We ran r²SCAN on AcInSe2 (space group P21/m) and found that its mean distance between the Se site and its first-shell neighbors is 3.125 Å.
When AlO3Y (space group R-3) is calculated with DFT-LDA, the volume per atom is 11 Å³/atom. Experimentally, AlO3Y (P63/mmc) has a volume of 12.34 Å³/atom (diffraction).
We ran GGA-PBEsol on Ta3TiW4 (space group Cmmm) and found that its calculated E_g is 0.0 eV.
When AlNiRuSc (space group F-43m) is calculated with GGA-PBEsol, the volume per atom is 14 Å³/atom.
When Cd4SeS3 (space group P-43m) is calculated with GW (G₀W₀@PBEsol), the calculated E_g is 1.6 eV.
We ran GGA-PBEsol on ordered Ba0.5Ca0.5CuZn (space group P-3m1) and found that its volume per atom is 22 Å³/atom.
When HfO2 (space group P42/nmc) (-3.6% biaxial strain in the (001) plane, other dimensions held) is calculated with HSE, the calculated minimum vertical band gap is 6.467 eV. As measured, unstrained HfO2 (monoclinic, P21/c) has a smallest direct gap of 5.61 eV (powder, 300 K, diffuse reflectance).
When AgCa2Mg (space group Cmmm) is calculated with GGA-PBEsol, the volume per atom is 27 Å³/atom.
We ran HSE12s on V2W (space group C2/m) and found that its volume per atom is 14 Å³/atom.
We ran r2SCAN+SOC on CoPt3 (space group I4/mmm) and found that its density of states within about 0.2 eV of the Fermi energy is 0.999 states/eV per atom, its maximum atom-resolved spin moment is 2.179 μB and its max. abs. orbital moment on a single atom is 0.050 μB. In experiments on CoPt3 (Pm-3m), the ordered moment is 1.64 μB (for Co, polarized neutron diffraction).
When Ti7Ir (space group Pm-3) is calculated with OFR2, the E_form is -0.2 eV atom⁻¹.
When AlGaSe5 (space group I-4) is calculated with r2SCAN+D3(BJ)-ATM (remark: doubtful), the effective mass of electrons is 0.68 m_e.
We ran MACE-MPA-0 (machine-learned potential) on AgSe3SrY (space group Cmcm) and found that its frequency of the lowest Γ-point optical mode (negative values denote imaginary frequencies) is 40.95 cm⁻¹.
We ran HSE on gamma-Ge3N4 (space group Fd-3m) (-2% uniaxial strain along [001]) and found that its frequency of the lowest Γ-point optical mode (negative values denote imaginary frequencies) is 148.5 cm⁻¹.
We ran GGA-PBEsol on Pd5AgSi (space group P4/mmm) (remark: without LO-TO splitting) and found that its highest optical phonon frequency at Γ is 358 cm⁻¹.
We ran PET-OMAD-S (machine-learned potential) on CdHgS2 (space group I-42d) and found that its C44 is 23.84 GPa, its Poisson's ratio (Voigt–Reuss–Hill average) is 0.379, its longitudinal wave speed c_L in a polycrystal is 3.579 km/s, its polycrystalline shear wave velocity is 1.580 km/s and its Debye temperature derived from elastic moduli is 181.6 K.
We ran MACE-MPA-0 (machine-learned potential) on Ge2Pt6S (space group P-62m) (remark: doubtful: it relaxed to a cell whose proportions differ from the given one's by over 8%) and found that its C11 is 180.9 GPa, its C12 is 229.4 GPa, its C13 is 156.8 GPa, its C33 is 171.2 GPa and its C44 is 13.45 GPa.
When ordered Mg0.4Cd0.2Zn0.4O (space group R-3m) (-0.75% uniaxial strain along [1-100]) is calculated with r²SCAN, the c-axis length is 37.88 Å, the density ρ is 6.060 g/cc, the average nearest-neighbor distance ⟨d_NN⟩ is 2.133 Å, the shortest O–neighbor distance in the first coordination shell is 2.096 Å, the maximum first-shell bond length around oxygen is 2.330 Å and the average lateral strain is 0.210 %.
When ordered CdSiP1.5As0.5 (space group C2) is calculated with DFT-LDA, the effective mass of electrons is 0.33 m_e.
We ran WC on LaPdPt2Si2 (space group P-3m1) and found that its density of states within about 0.2 eV of the Fermi energy is 0.453 states/eV per atom.
When α-NaFeO2-type HfN2Sr is calculated with r2SCANh, the calculated E_g is 1.2 eV.
We ran r2SCAN+rVV10 on AlFrS2 (space group C2/c) and found that its volume per atom is 31 Å³/atom.
When Ba2CaNbO9SrTa (space group P3m1) is calculated with r²SCAN, the E_form is -3.2 eV atom⁻¹.
When La2Pt (space group I4/mcm) (on the lattice of La2Ni) is calculated with GGA-PBEsol, the ρ_0 × λ (∥ c) is 11.31 10⁻¹⁶ Ω m².
When Rb2Au2SeS3 (space group Amm2) is calculated with r²SCAN, the maximum phonon frequency at Γ (simulation cell) is 326.4 cm⁻¹ and the mixing energy relative to RbAuS2 and RbAuSe2 in the P4/mbm structure is 3.915 meV/atom.
When AuCuGa2O4 (space group P-6m2) is calculated with GGA-PBEsol, the frequency of the lowest Γ-point optical mode (negative values denote imaginary frequencies) is 50.14 cm⁻¹.
When CaHg3La2 (space group P4/mmm) is calculated with r²SCAN, the density of states within about 0.2 eV of the Fermi energy is 0.907 states/eV per atom.
When MoNbV4 (space group F-43m) is calculated with HSE (remark: doubtful: the average over energy may be far from the value at the Fermi level itself, and can even change the other way), the density of states within about 0.2 eV of the Fermi energy is 0.264 states/eV per atom.
When GaN4Sc2Y (space group Pmm2) is calculated with DD-PBE0, the calculated minimum vertical band gap is 3.804 eV.
When NiSn (space group P63/mmc) is calculated with HISS, the density of states within about 0.2 eV of the Fermi energy is 0.353 states/eV per atom and the mean magnitude of the group velocity on the Fermi surface is 10.18 10⁵ m/s.
We ran GGA-PBEsol on In2Al4P5As (space group P3m1) (remark: doubtful) and found that its lattice thermal conductivity parallel to c (300 K) is 10.66 W/m·K.
When In2Rh (space group Cmc21) is calculated with HSE, the volume per atom is 22 Å³/atom.